First-principles data

α-WCl<sub>6</sub> | vdW-DF-cx | calculated E<sub>g</sub> (direct) 1.72 eV
enargite-type Cu<sub>3</sub>PS<sub>4</sub> | r²SCAN-L | calculated E<sub>g</sub> (direct) 1.17 eV
corundum-type Cr<sub>2</sub>O<sub>3</sub> | HSEsol | calculated E<sub>g</sub> (direct) 4.48 eV; vs observed: Cr2O3 (corundum, R-3c): smallest direct gap = 3.2 eV (film, 300 K, UV-Vis-IR absorption)
perovskite CoRbF<sub>3</sub> | HSE06 | calculated E<sub>g</sub> (direct) 5.14 eV
zinc tungsten oxide ZnWO<sub>4</sub> (space group P2/c) | PBE | calculated E<sub>g</sub> (direct) 2.90 eV
rutile ZnF<sub>2</sub> (space group P4<sub>2</sub>/mnm) | HSE06 | calculated E<sub>g</sub> (direct) 6.10 eV; vs observed: band gap = 7.0 eV
CsB<sub>3</sub>O<sub>5</sub> (space group P2<sub>1</sub>2<sub>1</sub>2<sub>1</sub>), geometry optimized with r2SCAN | G0W0 from r²SCAN, plus r²SCAN's shift by spin-orbit coupling | calculated E<sub>g</sub> (direct) 8.89 eV; vs observed: optical gap = 7.42 eV (absorption edge)
K3B6O10Br (space group R3m) | vdW-DF-cx | calculated E<sub>g</sub> (direct) 5.31 eV
hexagonal Na3Sb (space group P63/mmc), on the r2SCAN+rVV10 structure | GLLB-SC | calculated E<sub>g</sub> (direct) 1.93 eV; vs observed: band gap = 1.1 eV (hexagonal, Na3As type, n-type)
indium bromide InBr<sub>3</sub> (space group C2/m) | PBE0 | calculated E<sub>g</sub> (direct) 4.74 eV
fluorapatite (Ca<sub>5</sub>P<sub>3</sub>O<sub>12</sub>F) | HSE06+D3 | calculated E<sub>g</sub> (direct) 7.68 eV
orthorhombic LaFeO3 (space group Pnma), on the r2SCAN+U structure | G0W0 from r²SCAN+U | calculated E<sub>g</sub> (direct) 3.82 eV
Tl4CdI6 (space group P4/mnc) | HSEsol | calculated E<sub>g</sub> (direct) 2.50 eV; vs observed: band gap = 2.8 eV
rock-salt YN (space group Fm-3m), geometry optimized with r2SCAN | HISS | calculated E<sub>g</sub> (direct) 2.14 eV; vs observed: smallest direct gap = 1.45 eV (powder, optical absorption edge)
orthorhombic MnTbO<sub>3</sub> | r²SCANh (remark: 4f levels left out) | calculated E<sub>g</sub> (direct) 2.37 eV; vs observed: smallest direct gap = 1.7 eV (single crystal, 295 K, ellipsometry)
CsGeB3O7 (space group Pna21), on the r2SCAN structure | G0W0 from r²SCAN | calculated E<sub>g</sub> (direct) 8.30 eV; vs observed: band gap = 5.76 eV
chalcopyrite MnGeAs<sub>2</sub> | r²SCANh | calculated E<sub>g</sub> (direct) 2.00 eV
empressite (AgTe) | PBEsol | calculated E<sub>g</sub> (direct) 0.35 eV; vs observed: band gap = 0.73 eV (orthorhombic)
gadolinium copper oxide Gd<sub>2</sub>CuO<sub>4</sub> (space group I4/mmm) | r²SCAN0 | calculated E<sub>g</sub> (direct) 4.55 eV
scheelite-type MoBaO<sub>4</sub>, geometry optimized with r2SCAN | G0W0 from PBE | calculated E<sub>g</sub> (direct) 6.48 eV; vs observed: optical gap = 4.47 eV (scheelite, powder, ball-milled 30 min at 850 rpm, crystallite size 27 nm, UV-Vis absorption)
NaAsS<sub>2</sub> (space group P2<sub>1</sub>/c) | B3LYP (remark: it relaxed far from the starting structure) | calculated E<sub>g</sub> (direct) 2.39 eV; vs observed: band gap = 2.23 eV
pyrochlore Ti<sub>2</sub>Yb<sub>2</sub>O<sub>7</sub> | LAK | calculated E<sub>g</sub> (direct) 0.91 eV
orpiment (As<sub>2</sub>S<sub>3</sub>) | r2SCAN | calculated E<sub>g</sub> (direct) 2.51 eV; vs observed: As2S3 (phase not stated): smallest direct gap = 2.8 eV (single crystal, absorption)
cubic CeO<sub>2</sub>, geometry optimized with r2SCAN | DD-r²SCANH with spin-orbit coupling | calculated E<sub>g</sub> (direct) 3.57 eV; vs observed: smallest direct gap = 3.27 eV (cubic fluorite, powder, UV-vis absorption)